Computed values

At the PBEsol level, a (11-20)-oriented surface of ZrAuIn (space group P6<sub>3</sub>mc) (t<sub>film</sub> = 6.9 Å) shows a density of states N(E) averaged over approximately E<sub>F</sub> ± 0.2 eV of 0.938 states/eV per atom.
According to vdW-DF-cx, a (100)-oriented surface of CoPtPdNi (space group I-4m2) (t<sub>film</sub> = 7.5 Å) has a density of states N(E) averaged over approximately E<sub>F</sub> ± 0.2 eV of 1.512 states/eV per atom, a degree of spin polarisation around E<sub>F</sub> of -67.93 % and a highest spin magnetic moment among all atomic sites of 2.020 μB.
At the PBEsol level, a (001)-oriented surface of CaCoGa<sub>4</sub> (space group Pmma) (t<sub>film</sub> = 6.8 Å) shows a density of states N(E) averaged over approximately E<sub>F</sub> ± 0.2 eV of 0.860 states/eV per atom.
At the HSE06 level, a (10-10)-oriented surface of Sc<sub>3</sub>Pd<sub>2</sub>Zn<sub>3</sub> (space group P-62m) (t<sub>film</sub> = 6.0 Å) (remark: doubtful) shows a density of states N(E) averaged over approximately E<sub>F</sub> ± 0.2 eV of 0.714 states/eV per atom.
According to HSE06, polonium (Po) (space group R-3m) has a density of states N(E) averaged over approximately E<sub>F</sub> ± 0.2 eV of 0.440 states/eV per atom and an avg. Fermi velocity v<sub>F</sub> of 20.33 10⁵ m/s.
At the r2SCAN level, a (110)-cut slab of yttrium disilicide (YSi<sub>2</sub>) (approximately 8 Å thick, with Sc on the outermost Y sites) shows a density of states N(E) averaged over approximately E<sub>F</sub> ± 0.2 eV of 0.412 states/eV per atom.
According to r2SCAN+SOC, a (110)-oriented surface of TiV<sub>4</sub>Pt<sub>5</sub> (space group P4/mmm) (t<sub>film</sub> = 7.6 Å) has a density of states N(E) averaged over approximately E<sub>F</sub> ± 0.2 eV of 1.176 states/eV per atom.
At the rVV10 level, a two-dimensional crystal of InBi<sub>2</sub>Se<sub>4</sub> (space group R-3m) (layer number N = 1) shows a density of states N(E) averaged over approximately E<sub>F</sub> ± 0.2 eV of 0.690 states/eV per atom.
Measurements on DyRuAsO (Pmmn) find an ordered moment of 7.6 μB (for Dy, give or take 0.1, at 1.5 K, by neutron diffraction, on a polycrystal). According to LDA+U, DyRuAsO (space group P4/nmm) has a density of states N(E) averaged over approximately E<sub>F</sub> ± 0.2 eV of 0.253 states/eV per atom, a degree of spin polarisation around E<sub>F</sub> of 0.19 % and a highest spin magnetic moment among all atomic sites of 4.927 μB.
At the HSE06 level, a (001)-oriented surface of Pt<sub>6</sub>Cu<sub>5</sub>As (space group Immm) (t<sub>film</sub> = 11.8 Å) shows a density of states N(E) averaged over approximately E<sub>F</sub> ± 0.2 eV of 0.342 states/eV per atom.
At the HSEsol level, a (110)-cut slab of NbRuRhAl (approximately 8 Å thick, with Cu on the outermost Al sites) shows a density of states N(E) averaged over approximately E<sub>F</sub> ± 0.2 eV of 0.467 states/eV per atom.
According to v2-sregTM, a (10-10)-oriented surface of Nb<sub>2</sub>Co<sub>3</sub>Ge (space group P6<sub>3</sub>/mmc) (t<sub>film</sub> = 12.6 Å) has a density of states N(E) averaged over approximately E<sub>F</sub> ± 0.2 eV of 1.142 states/eV per atom.
According to HISS+SOC, HfTaGe (space group P4/nmm) has a density of states N(E) averaged over approximately E<sub>F</sub> ± 0.2 eV of 0.283 states/eV per atom.
At the PBEsol level, a (001)-cut slab of Mg<sub>2</sub>Pd<sub>4</sub>Sn<sub>3</sub> (approximately 9 Å in thickness, {0001}-oriented in the parent hexagonal frame, gallium in place of the outermost tin) shows a density of states N(E) averaged over approximately E<sub>F</sub> ± 0.2 eV of 0.477 states/eV per atom.
At the optPBE-vdW level, a (100)-oriented surface of La<sub>6</sub>Ag<sub>5</sub>Al (space group Cmmm) (t<sub>film</sub> = 7.9 Å) shows a density of states N(E) averaged over approximately E<sub>F</sub> ± 0.2 eV of 1.215 states/eV per atom.
At the HSE06 level, a (11-20)-oriented surface of Nb<sub>2</sub>BAs (space group P6<sub>3</sub>/mmc) (t<sub>film</sub> = 8.4 Å) shows a density of states N(E) averaged over approximately E<sub>F</sub> ± 0.2 eV of 0.393 states/eV per atom.
According to r2SCAN, a (101)-oriented surface of Ti<sub>4</sub>FeRh (space group P4/mmm) (t<sub>film</sub> = 5.7 Å) has a density of states N(E) averaged over approximately E<sub>F</sub> ± 0.2 eV of 0.951 states/eV per atom.
At the PBEsol level, YNi2Al2 (space group I4/mmm) shows a density of states N(E) averaged over approximately E<sub>F</sub> ± 0.2 eV of 0.829 states/eV per atom, a G<sub>VRH</sub> of 30.54 GPa, an E<sub>Hill</sub> of 84.15 GPa, an elastic stiffness constant C<sub>11</sub> of 139.4 GPa, an elastic stiffness constant C<sub>12</sub> of 92.72 GPa and an elastic stiffness constant C<sub>13</sub> of 104.9 GPa.
According to r2SCAN, Sc<sub>5</sub>Al<sub>3</sub> (space group I4/mmm) has a density of states N(E) averaged over approximately E<sub>F</sub> ± 0.2 eV of 0.859 states/eV per atom.
According to LDA, a (010)-cut slab of Ru<sub>2</sub>CuAl<sub>3</sub> (roughly 12 Å in thickness, corresponding to a {110} face of the cubic parent) has a density of states N(E) averaged over approximately E<sub>F</sub> ± 0.2 eV of 0.356 states/eV per atom.
At the PBEsol level, a (110) film of Pd3Te (about 14 Å thick, with Zr for the outermost Pd) (remark: doubtful: the cells may differ in a second way, such as a distortion that only some of them made, so their differences needn't come from the stated change) shows a density of states N(E) averaged over approximately E<sub>F</sub> ± 0.2 eV of 0.512 states/eV per atom.
At the HISS level, a (110)-oriented surface of SnPtGe (space group F-43m) (t<sub>film</sub> = 11.0 Å) (remark: doubtful) shows a density of states N(E) averaged over approximately E<sub>F</sub> ± 0.2 eV of 0.279 states/eV per atom.
At the PBEsol+SOC level, a (001)-cut slab of thulium (Tm) (approximately 8 Å thick, with La on the outermost Tm sites) (remark: doubtful) shows a density of states N(E) averaged over approximately E<sub>F</sub> ± 0.2 eV of 4.625 states/eV per atom.
According to PBEsol, the (11-20) surface of CoPt2Cu (space group R3m) (4.0 Å film) (remark: doubtful) has a density of states N(E) averaged over approximately E<sub>F</sub> ± 0.2 eV of 1.234 states/eV per atom and a degree of spin polarisation around E<sub>F</sub> of -54.16 %.
At the HSE06 level, a (100)-oriented surface of ZrPt<sub>7</sub>Si<sub>2</sub> (space group I4/mmm) (t<sub>film</sub> = 6.0 Å) shows a density of states N(E) averaged over approximately E<sub>F</sub> ± 0.2 eV of 0.347 states/eV per atom.
According to v2-sregTM, a (100)-oriented surface of CaNi<sub>2</sub>In<sub>2</sub> (space group I4/mmm) (t<sub>film</sub> = 6.5 Å) has a density of states N(E) averaged over approximately E<sub>F</sub> ± 0.2 eV of 0.605 states/eV per atom.
According to AM05, a (001)-oriented surface of Au<sub>3</sub>CuGa<sub>2</sub> (space group Pmmn) (t<sub>film</sub> = 10.8 Å) has a density of states N(E) averaged over approximately E<sub>F</sub> ± 0.2 eV of 0.292 states/eV per atom.
According to HSE12s+SOC, a (100) film of BaPdInSn2 (about 10 Å thick (on the ordered crystal's own axes)) has a density of states N(E) averaged over approximately E<sub>F</sub> ± 0.2 eV of 0.454 states/eV per atom.
According to PBEsol, a (10-10)-oriented surface of BaCoO<sub>2</sub> (space group P3<sub>1</sub>21) (t<sub>film</sub> = 11.5 Å) has a density of states N(E) averaged over approximately E<sub>F</sub> ± 0.2 eV of 0.561 states/eV per atom, a degree of spin polarisation around E<sub>F</sub> of -90.02 % and a highest spin magnetic moment among all atomic sites of 2.251 μB.
At the optB86b-vdW level, a (100)-oriented surface of Ta<sub>4</sub>Mo<sub>3</sub> (space group C2/m) (t<sub>film</sub> = 15.2 Å) shows a density of states N(E) averaged over approximately E<sub>F</sub> ± 0.2 eV of 0.801 states/eV per atom.
According to PBEsol, a (001) film of Ir2Rh (about 11 Å thick, with Co for the outermost Rh) has a density of states N(E) averaged over approximately E<sub>F</sub> ± 0.2 eV of 1.300 states/eV per atom, a degree of spin polarisation around E<sub>F</sub> of -10.40 % and a highest spin magnetic moment among all atomic sites of 1.081 μB.
At the rMS-RPBEl level, a (11-20)-oriented surface of ScHfN (space group P3m1) (t<sub>film</sub> = 6.4 Å) shows a density of states N(E) averaged over approximately E<sub>F</sub> ± 0.2 eV of 0.877 states/eV per atom.